## CuCo2O4 (copper cobalt oxide) (space group No. 10)
r²SCAN results
atomic volume: 11 A^3/atom

## Na2ReCl6 (sodium rhenium chloride) (space group No. 148)
r2SCAN+rVV10 results
crystal density: 3.42 g/cc
cohesive energy: 3.49 eV atom⁻¹

## HfGeSe (space group No. 129)
GGA-PBE results
calculated band gap: 0.0 eV

## V2NH (space group No. 141)
r²SCAN results
incompressibility: 262 GPa

## Li4CuCl5 (space group P2/m)
GGA-PBEsol results
E_form: -1.6 eV atom⁻¹

## Fe2Co2RhIr3 intermetallic (space group No. 123)
r²SCAN results
atomic volume: 13 A^3/atom

## BaThO3 (barium thorium oxide) (space group No. 62)
r²SCAN results
atomic volume: 18 A^3/atom
measured: BaThO3 (Pm-3m): volume = 17.98 Å³/atom (diffraction)

## SrPdIn (space group Pnma)
r²SCAN results
crystal density: 6.86 g/cc
formation energy with respect to competing phases: -16 meV atom⁻¹
cohesive energy: 3.49 eV atom⁻¹
density of states at the Fermi level: 0.49 per eV per atom